Cr4ZrSe8 (space group P-3m1), spins ferromagnetic; GGA-PBEsol; volume: 19 Å³/atom
PdNiAuIn (space group Pmmm); vdW-DF-cx; energy of formation: -0.2 eV/atom
W8Pt (space group I4/mmm), at 12 GPa; PET-OMat-S (machine-learned potential); volume: 16 Å³/atom
BaPtGe (space group P2_13); r2SCAN meta-GGA; lattice constant a: 6.790 Å; density: 8.593 g/cm³; mean distance to the nearest neighbour: 2.693 Å; shortest distance from Ge to its first shell of neighbours: 2.442 Å; longest distance from Ge to its first shell of neighbours: 2.442 Å; vs lab value: a = 6.747 Å (chiral cubic, single crystal, 300 K, x-ray diffraction)